Computed values

TaMoTe$_{3}$I [Pmmn] by r2SCAN+rVV10 => magnetic moment 0.00 μB per atom
BeTe [F-43m] by HSE06 hybrid DFT => complexity factor of the holes in HSE06 2.2, hole mass in HSE06, in the lightest direction 0.37 mₑ, hole mass in HSE06, in the heaviest direction 0.37 mₑ, least vertical distance from the holes' band to the next, near its edge, in HSE06 0.00 eV, assured complexity factor of the holes in HSE06 2.2, assured density-of-states mass of the holes in HSE06 0.63 mₑ
Cs$_{2}$Ni$_{9}$In$_{7}$Sb$_{4}$ [R$\bar{3}$m] by r2SCAN+rVV10 => density 7.45 g/cm³, energy above competing phases 43 meV/atom, cohesive energy 3.70 eV/atom, states at Fermi level 0.54 per eV per atom
LiAl5Te8 [P-42m] by HSE06 hybrid DFT => computed band gap 1.88 eV
Pb2TiO4 [P42/mbc] by r2SCAN+U => density 7.66 g/cm³, energy above competing phases 14 meV/atom
Ag$_{2}$HgSiSe$_{4}$ [Pmn2$_{1}$] by r2SCAN+rVV10 => density 6.24 g/cm³, energy above competing phases 18 meV/atom, cohesive energy 3.14 eV/atom
Ca$_{4}$Ir$_{7}$As$_{6}$(211) surface [Im$\bar{3}$m] by r2SCAN meta-GGA => work function 3.47 eV
W$_{2}$As$_{3}$TeSe$_{3}$(10$\bar{1}$3) surface [P312] by r2SCAN+rVV10 (remark: may be polar) => surface energy 0.60 J/m²
Zn$_{2}$Sn$_{2}$Sb$_{3}$As(20$\bar{1}$) surface [C2] by r2SCAN+rVV10 => surface energy 0.72 J/m²
Cu6GeSi2S9 [P1] by r2SCAN meta-GGA => density 4.16 g/cm³, energy above competing phases 16 meV/atom, cohesive energy 4.00 eV/atom
NiSn$_{2}$(111) surface [Fm$\bar{3}$m], spin polarization neglected by r2SCAN meta-GGA => surface energy 0.65 J/m²
Sc3Co2Si3 [Cmcm] by r2SCAN meta-GGA (remark: the magnetic order is undecided) => largest atomic moment 0.87 μB, magnetisation 0.00 T, size of the spin polarisation at Fermi level 0.00 %, lead of parallel spins over the best other order -4 meV per magnetic atom
ZnPdF$_{6}$ [R$\bar{3}$] by r2SCAN0 => volume 12.0 Å³ per atom; vs measured: volume = 12.10 Å³/atom (diffraction)
Hf$_{5}$TiN$_{6}$ [C2/m] by r2SCAN meta-GGA => magnetic moment 0.00 μB per atom
Sb2SeS2 [R-3m] by r2SCAN+D4 => formation energy -0.23 eV per atom
Bi$_{4}$Ga$_{2}$O$_{9}$ [P2$_{1}$/c], carriers: electrons by HSE06 with spin-orbit coupling where it matters, at 300 K => density-of-states mass of the electrons in HSE06 2.25 mₑ
KB$_{3}$SeO$_{7}$(110) surface [P2$_{1}$/c] by r2SCAN meta-GGA (remark: perhaps lowered by a distortion) => surface energy 0.39 J/m²
AgCuBeSiTe$_{4}$ [I$\bar{4}$] by HSE06+D3 => computed band gap 1.78 eV
Ba$_{6}$Zn$_{2}$MnHfMo$_{2}$O$_{18}$ [Immm] by r2SCAN meta-GGA => density 6.92 g/cm³, energy above competing phases 30 meV/atom, cohesive energy 5.65 eV/atom
TlFeO3 [Pnma], (100) surface by r2SCAN+U => surface energy 1.07 J/m²
CaYbS2 [R-3m] by r2SCAN meta-GGA => density 5.16 g/cm³, energy above competing phases 10 meV/atom, cohesive energy 4.96 eV/atom
Mo16Ga5Al7B16 [Cmm2], (001) surface, slab: large by BEEF-vdW, on RPBE's structures => adsorption energy of H by BEEF-vdW -0.25 eV
Sn$_{5}$O(AsO$_{4}$)$_{6}$ [R$\bar{3}$] by r2SCAN meta-GGA => bulk modulus 42 GPa
Ta2FeOsAl2 [C2/m], (010) surface by r2SCAN meta-GGA => work function 4.42 eV